Calculated properties

Calculations on monoclinic ferric niobate (P2/c) with DFT (r2SCAN) yield an a of 4.660 Å, a length of lattice vector b of 5.630 Å, a c of 4.980 Å, a crystallographic density Dx of 5.408 g/cm³, an average distance from each atom to its closest neighbor of 1.918 Å and a lattice angle β of the conventional cell of 90.64 degrees. When it is measured, a = 4.649, b = 5.616, c = 4.996 Å (295 K, powder X-ray diffraction, on the paper's own axes). Calculations on Zr3TaAl2C2 (zirconium tantalum aluminum carbide) (P-3m1) with DFT (r2SCAN) yield a mean atomic volume of 16.5 Å³ per atom. With BEEF-vdW, we obtain for intermetallic Fe5Pt3 (P4/mmm) (remark: doubtful: it includes the strain energy of another functional's geometry) a ΔEf of -0.11 eV atom⁻¹. With r2SCAN+D3(BJ), we obtain for TiSnS2Se2 (P-3m1) a hole effective mass (harmonic mean over directions) of 0.213 m0.